{"formula": "TiBaO3", "sg": "Pm", "case": "biaxially strained by +1.5% in the (001) plane", "xc": "GW (G₀W₀@PBE)", "calculated lowest direct band-gap energy E_dir [eV]": 3.480, "experiment": "unstrained TiBaO3 (P4mm): smallest direct gap = 3.05 eV (298 K, optical absorption)"}
{"formula": "AlGa2ScO6", "sg": "R3", "xc": "PBEsol0", "calculated lowest direct band-gap energy E_dir [eV]": 6.699}
{"formula": "Al2PAs", "sg": "P3m1", "xc": "HSE06@PBE", "calculated lowest direct band-gap energy E_dir [eV]": 2.713}
{"formula": "Hf2ZrTiS8", "sg": "P2/m", "case": "+1.12% shear strain between [010] and [001]", "xc": "LDA", "remark": "doubtful: the gap is so narrow that the bands may be crossed or inverted", "calculated lowest direct band-gap energy E_dir [eV]": 0.091}
{"formula": "ZrHf3O8", "sg": "P-4m2", "case": "biaxially strained by +2% in the (110) plane", "xc": "PBEsol", "calculated lowest direct band-gap energy E_dir [eV]": 4.162}
{"formula": "BiSbTe3", "sg": "P2/m", "xc": "HSEsol", "calculated lowest direct band-gap energy E_dir [eV]": 0.416}
{"formula": "GeSi3O8", "sg": "R3m", "xc": "revPBE", "calculated lowest direct band-gap energy E_dir [eV]": 4.431}
{"formula": "SnZrBa2O6", "sg": "P4/mmm", "xc": "PBE", "calculated lowest direct band-gap energy E_dir [eV]": 1.940, "experiment": "BaZr0.5Sn0.5O3 (alloy, Pm-3m): band gap = 4.2 eV (UV-vis diffuse reflectance at room temperature)"}